Simulation summary

WSSe, sheet
functional: PET-MAD-S 1.6 (machine-learned potential)
average in-plane Young's modulus Y2D: 124.5 N/m

C6H4BrPO2 (space group P1), at 2 GPa
functional: rVV10
cell volume per atom: 11.8 Å³ per atom

Pb3Cd2Se5 (space group R-3m), +1% uniaxial strain along [11-20]
functional: r2SCAN meta-GGA
harmonic average of the effective mass of holes over crystal directions: 0.289 m_0
E_strain: 0.440 meV/atom
uniaxial tensile stress (negative in compression): 0.583 GPa

Ag2LiSbSe4 (space group I-42m)
functional: DFT (PBEsol)
C44: 16.08 GPa
Poisson's ratio (Voigt–Reuss–Hill average): 0.382
longitudinal acoustic velocity (polycrystalline average): 3.158 km/s
polycrystalline transverse sound velocity: 1.380 km/s
θD^el: 155.9 K

CdZnSSe (space group R3m), +1.12% shear strain between [1-100] and [0001]
functional: SOGGA
calculated band-gap energy: 0.67 eV
observed: Cd0.5Zn0.5S0.5Se0.5 (wurtzite, P63mc): band gap 2.43 eV (film, 300 K, optical transmission)

Sc5P4S (space group I4/mmm)
functional: DFT (PBEsol)
C33: 247.0 GPa
C44: 53.97 GPa
Poisson's ratio (Voigt–Reuss–Hill average): 0.227
longitudinal acoustic velocity (polycrystalline average): 7.505 km/s
polycrystalline transverse sound velocity: 4.462 km/s
θD^el: 562.4 K

TaAlSi (space group P2_1/m), -0.75% biaxial strain in the (010) plane
functional: DFT (PBEsol)
mean density of states in a window of roughly ±0.4 eV centred on EF: 0.369 states/eV per atom
E_strain: 1.166 meV/atom
mean in-plane normal stress in the tension-positive convention: -1.458 GPa

HfZrPt2Pd4 (space group P4/mmm)
functional: rev-vdW-DF2
E_f: -0.95 eV/atom

CO2 (space group Pbcn), at 4 GPa
functional: HSE06+D3
calculated direct band gap: 8.580 eV

Ti4GaSiC2 (space group P-6m2)
functional: HSE06 hybrid DFT
calculated band-gap energy: 0.00 eV

SnCdZn5O7 (space group R3m)
functional: MACE-MPA-0 (machine-learned potential)
C11: 95.61 GPa
C12: 142.1 GPa
C13: 74.39 GPa
C33: 203.7 GPa
C44: -62.83 GPa

YPd2Sn2 (space group I4/mmm)
functional: r2SCAN meta-GGA
E_f: -0.70 eV/atom

Co6Al5Ga3 (space group Pm), Pm order with 58% unlike pairs
functional: r²SCAN+rVV10
calculated band-gap energy: 0.00 eV

NaCdI3 (space group R-3), +1% biaxial strain in the (0001) plane
functional: HSE06 hybrid DFT
me*: 0.29 m_0

C5H5NO3S (space group P2_1/c), at 1.5 GPa
functional: PBEsol+D3
calculated direct band gap: 2.636 eV

SnZn5S3TeSe2 (space group Cm)
functional: WC
remark: doubtful: it includes the strain energy of another functional's geometry
E_f: -0.49 eV/atom

BaSrFe2O6 (space group P4/mmm)
functional: HSE06 hybrid DFT
calculated band-gap energy: 0.00 eV

TiMoNiGa5 (space group Pmm2)
functional: DFT (PBEsol)
mean density of states in a window of roughly ±0.2 eV centred on EF: 0.641 states/eV per atom

Hg3ZnTe4 (space group Amm2)
functional: PET-MAD-S 1.6 (machine-learned potential)
remark: without LO-TO splitting
ω_max(Γ): 163 cm⁻¹

Hf5Ir4Pd (space group P4/mmm)
functional: DFT (PBEsol)
mean density of states in a window of roughly ±0.2 eV centred on EF: 0.755 states/eV per atom

VCo4Ga3 (space group Cmmm), Cmmm order with 42% unlike pairs
functional: r2SCAN meta-GGA
magnetic moment per atom: 0.32 μB per atom

Na4MgSi2Se6 (space group C2), -1% uniaxial strain along [100]
functional: LAK
me*: 0.84 m_0

CrRh4 (space group I4/m), -1% biaxial strain in the (001) plane
functional: MS-B86bl
mean density of states in a window of roughly ±0.2 eV centred on EF: 0.915 states/eV per atom
DOS spin polarization near EF: 26.75 %
maximum spin magnetic moment on a single atom: 2.522 Bohr magnetons

Rb2LaInO4 (space group P2/m), on the lattice of Rb2LaYO4
functional: mBEEF
me*: 0.37 m_0